DFT results

1. 2H-copper(I) gallium oxide (space group P6_3/mmc), -0.8% (0001) biaxial strain: GGA-PBE lattice constant a 2.997 Å, lattice constant c 11.61 Å, density 6.078 g/cm³, mean distance to the nearest neighbour 1.909 Å, shortest distance from Ga to its first shell of neighbours 2.013 Å, longest distance from Ga to its first shell of neighbours 2.013 Å; vs measured: unstrained CuGaO2 (R-3m): density 6.034 g/cm³ (X-ray)
2. cubic perovskite cesium thallium trichloride (space group Fm-3m), +3% strain applied along the [111] axis: DFT-LDA lattice constant a 10.83 Å, density 4.649 g/cm³, mean distance to the nearest neighbour 2.831 Å, mean transverse strain -1.308 %
3. chalcopyrite ZnGeAs2 (space group I-42d): GGA-PBEsol lattice constant a 5.661 Å, lattice constant c 11.20 Å, density 5.327 g/cm³, mean distance to the nearest neighbour 2.440 Å; vs measured: a = 5.672, c = 11.153 Å (chalcopyrite, 298 K), density 5.26 g/cm³ (298 K, pycnometry)
4. La2O5Ti (space group Pnma): r²SCAN lattice constant a 11.03 Å, lattice constant b 3.925 Å, lattice constant c 11.44 Å, density 5.443 g/cm³, mean distance to the nearest neighbour 2.074 Å, shortest distance from Ti to its first shell of neighbours 1.785 Å; vs measured: a = 11.007, b = 3.944, c = 11.4 Å (293 K, diffraction, on the paper's own axes), density 5500 kg/m³
5. CuNi3 (space group Pm-3m), 8 GPa: GGA-PBEsol lattice constant a 3.446 Å, density 9.727 g/cm³, mean distance to the nearest neighbour 2.436 Å, shortest distance from Ni to its first shell of neighbours 2.436 Å, longest distance from Ni to its first shell of neighbours 2.436 Å, change in volume -3.423 %
6. defect chalcopyrite Al2CdTe4 (space group I-4): DFT-LDA lattice constant a 6.041 Å, lattice constant c 11.69 Å, density 5.268 g/cm³, mean distance to the nearest neighbour 2.634 Å, shortest distance from Al to its first shell of neighbours 2.610 Å, longest distance from Al to its first shell of neighbours 2.619 Å; vs measured: a = 6.011, c = 12.21 Å (defect chalcopyrite, 298 K, structure uncertain), density 5.1 g/cm³ (defect chalcopyrite, structure assignment uncertain)
7. Hf2N4TiZr (space group P2/m), +1% (100) biaxial strain: GGA-PBEsol lattice constant a 5.413 Å, lattice constant b 3.183 Å, lattice constant c 5.505 Å, density 10.28 g/cm³, mean distance to the nearest neighbour 2.222 Å, shortest distance from Zr to its first shell of neighbours 2.260 Å
8. AlIn4N5 (space group C2/m), -2% (001) biaxial strain: GGA-PBEsol lattice constant a 10.46 Å, lattice constant b 3.141 Å, lattice constant c 7.930 Å, density 8.050 g/cm³, mean distance to the nearest neighbour 2.188 Å, shortest distance from Al to its first shell of neighbours 2.112 Å
9. AsIn4P3 (space group Cm), +1% (010) biaxial strain: GGA-PBEsol lattice constant a 14.05 Å, lattice constant b 4.168 Å, lattice constant c 7.333 Å, density 4.927 g/cm³, mean distance to the nearest neighbour 2.567 Å, shortest distance from In to its first shell of neighbours 2.553 Å
10. Co2NiSi6 (space group Immm): GGA-PBE lattice constant a 3.800 Å, lattice constant b 5.374 Å, lattice constant c 11.39 Å, density 4.929 g/cm³, mean distance to the nearest neighbour 2.317 Å
11. F2OPbSn (space group Pmmn): GGA-PBEsol lattice constant a 7.955 Å, lattice constant b 7.971 Å, lattice constant c 5.584 Å, density 7.127 g/cm³, mean distance to the nearest neighbour 2.281 Å
12. BiSb3Se3Te3 (space group R3m): PBE+D3(BJ) lattice constant a 4.179 Å, lattice constant c 57.89 Å, density 6.793 g/cm³, mean distance to the nearest neighbour 2.951 Å, shortest distance from Sb to its first shell of neighbours 2.841 Å, longest distance from Sb to its first shell of neighbours 3.164 Å
13. As4CoEr2Ni6 (space group Pmn2_1): GGA-PBE lattice constant a 3.803 Å, lattice constant b 9.331 Å, lattice constant c 10.59 Å
14. PbZnS2 (space group P-6m2): rVV10 lattice constant a 3.930 Å, lattice constant c 16.92 Å, density 4.940 g/cm³, mean distance to the nearest neighbour 2.497 Å
15. BaNb3O6 (space group R3m), +1% strain applied along the [0001] axis: GGA-PBEsol lattice constant a 12.13 Å, lattice constant c 2.882 Å, density 6.943 g/cm³, mean distance to the nearest neighbour 2.118 Å, shortest distance from Nb to its first shell of neighbours 2.062 Å, longest distance from Nb to its first shell of neighbours 2.200 Å; vs measured: unstrained BaNb3O6 (R3m): a = 11.433, c = 3.495 Å (diffraction)
16. LiV6O15F (space group Amm2): PBE+U lattice constant a 3.634 Å, lattice constant b 10.09 Å, lattice constant c 15.56 Å